According to DFT (PBE), Y3CoB7 (Cmcm) has a ΔHf of -0.57 eV atom⁻¹.
At the DFT (PBE) level, Mn2Pd3Ag3 (I4mm, #107) (-1.5% uniaxial strain parallel to [001]) shows a cell volume per atom of 16.0 Å³/atom.
At the DFT-LDA level, SnGe (F-43m) shows a ΔHf of 0.03 eV atom⁻¹.
At the r2SCAN meta-GGA level, ScGaO3 (R32) shows a C33 of 307.4 GPa, a C44 of 83.27 GPa, a Poisson's ratio (Voigt–Reuss–Hill average) of 0.311, a polycrystalline longitudinal elastic wave velocity vl of 8.060 km/s, a vt (polycrystal) of 4.218 km/s and a Debye temperature from elastic constants of 638.1 K.
At the MACE-MPA-0 (machine-learned potential) level, MgCd5O6 (Cm, #8) shows a ΔHf of -1.40 eV atom⁻¹.
According to PET-OMAD-S (machine-learned potential), tungsten dioxide (P21/c, #14) has a cell volume per atom of 9.9 Å³/atom. As measured, WO2 (P21/c) has a volume of 11.09 Å³/atom (diffraction).
According to DFT (PBE), OsRuAs4 (P2/m) (-0.75% uniaxial strain along [001]) has a calculated bandgap of 0.45 eV.
According to HSE06 hybrid DFT, Sb4SeTe5 (P1) has a calculated lowest direct band-gap energy E_dir of 0.362 eV.
According to RPBE, zinc blende manganese(II) selenide (F-43m, #216) (remark: not the ground state) has an electronic DOS in a window of about ±0.2 eV centered on the Fermi energy of 0.319 states/eV per atom, an average vF of 1.878 10⁵ m/s, a spin polarisation of the electronic states near the Fermi level of -35.43 % and a maximum local spin moment of 4.399 μB.
At the EAM (force field) level, B2 CoFe (remark: without LO-TO splitting) shows a highest-frequency Γ mode without LO–TO splitting of 288 cm^-1.
According to r2SCAN meta-GGA, a nanosheet of gallium(II) telluride (+1.5% in-plane biaxial strain) has a conduction-band effective mass of 0.28 m₀.
At the DFT-LDA level, Ge2SiN4 (Pm) (+2% uniaxial strain along [010], other dimensions held) shows an applied uniaxial stress (σ > 0 for tension) of 8.831 GPa.